{"formula": "Y3ZrP4", "sg": "R-3m", "xc": "the RPA on formation and cohesion (on r2SCAN's orbitals)", "RPA cohesive energy [eV per atom]": 5.77}
{"formula": "Mn2Sc2S5", "sg": "P-4m2, No. 115", "xc": "r2SCAN+rVV10", "largest local moment [μB]": 4.21, "μ_0M_s [T]": 0.00, "lowest energy among non-FM spin configurations, referenced to FM [meV per magnetic atom]": -176}
{"formula": "Ag2CdSnTe4", "sg": "I-42m, No. 121", "xc": "r2SCAN+rVV10", "formation energy from the elements [eV per atom]": -0.22}
{"formula": "Al5Sb4P", "sg": "Cc", "xc": "r2SCAN+rVV10", "magnetization M [Bohr magnetons per atom]": 0.00}
{"formula": "NaFeO(SeO3)", "sg": "P21/c", "xc": "r2SCAN+U+rVV10", "largest local moment [μB]": 3.88, "μ_0M_s [T]": 0.00, "lowest energy among non-FM spin configurations, referenced to FM [meV per magnetic atom]": -153.5}
{"formula": "Ti2GaSi", "sg": "P4/mmm, No. 123", "xc": "DFT-r2SCAN", "average volume per atom [Å3/atom]": 14.9}
{"formula": "Y2CrZrO6", "sg": "P21/c, No. 14", "case": "(11-2) surface plane", "xc": "DFT-r2SCAN", "surface energy σ [J m⁻²]": 1.11}
{"formula": "InGa3N4", "sg": "Pmn21", "xc": "HSE06, with r2SCAN's spin-orbit correction", "theoretical band-gap energy (Eg) in the PV cell [eV]": 2.35, "expt.": "In0.25Ga0.75N (alloy, wurtzite, P63mc): band gap = 2.71 eV (film, spectroscopic ellipsometry)"}
{"formula": "Al3Sn2F17", "sg": "C2", "xc": "DFT-r2SCAN", "theoretical Eg (direct) [eV]": 4.63}
{"formula": "Li4AlBO2N2", "sg": "Pmmn", "xc": "DFT-r2SCAN", "magnetization M [Bohr magnetons per atom]": 0.00}
{"formula": "AlTiSe3", "sg": "C2/m, No. 12", "xc": "r2SCAN+rVV10", "calculated density [g/cm^3]": 4.50, "energy relative to competing phases [meV per atom]": 62, "cohesive energy (E_coh) [eV per atom]": 4.48, "DOS at EF [per eV per atom]": 0.15}
{"formula": "delafossite silver nickelate", "sg": "R-3m, No. 166", "xc": "DFT-r2SCAN", "theoretical E_gap [eV]": 0.00}
{"formula": "In3Te4Br", "sg": "Cm, No. 8", "xc": "r2SCAN+rVV10", "magnetization M [Bohr magnetons per atom]": 0.00}
{"formula": "Sr3La2As4", "sg": "C2/m", "xc": "DFT-r2SCAN", "magnetization M [Bohr magnetons per atom]": 0.00}
{"formula": "Ni2Pd3Cu", "sg": "P4mm, No. 99", "xc": "PBEsol+DMFT at 600 K with a fixed double counting", "magnetic-ion PDOS normalized to the total DOS at the poorer DMFT gap edge (0 when the gap is absent or determined by a wide band) [%]": 0.00}
{"formula": "hexagonal-diamond germanium", "xc": "the RPA on two polymorphs", "random-phase approximation (RPA) correction to the energy with respect to the initial structure [meV per atom]": 0.0, "energy above the starting polymorph (RPA) [meV per atom]": 0.0}